{"compound": "Ba3O12Pb2SrZr2", "space_group": "I4mm", "method": "GGA-PBEsol", "electron effective mass [m_e]": 0.22}
{"compound": "Ca2TiSiO6", "space_group": "P4/mmm", "method": "DFT-LDA", "calculated smallest direct gap [eV]": 2.396}
{"compound": "LiFeO2 (lithium iron(III) oxide)", "space_group": "R3m", "method": "GGA-PBE", "remark": "not the ground state", "formation energy [eV/atom]": -1.5, "experiment": "LiFeO2 (alloy, Fm-3m): formation enthalpy = -750.7 kJ/mol, or -1.945 eV/atom (solution calorimetry)"}
{"compound": "FeO", "space_group": "Fm-3m", "system": "-0.5% biaxial strain in the (001) plane", "method": "GGA-PBE", "magnetic moment [μB/atom]": 2.0}
{"compound": "YPb2TaO6", "space_group": "P4/mmm", "method": "GGA-PBE", "remark": "doubtful", "electron effective mass [m_e]": 0.35}
{"compound": "P4S5", "space_group": "P21/m", "method": "PBE0", "calculated smallest direct gap [eV]": 4.046}
{"compound": "Co2NiSi6", "space_group": "Immm", "method": "PET-OMat-S (machine-learned potential)", "volume [Å³/atom]": 13}
{"compound": "VPtS2Se2", "space_group": "P2/m", "method": "PBE+D3(BJ)", "mean distance from the V site to its 6 nearest neighbours [Å]": 2.461}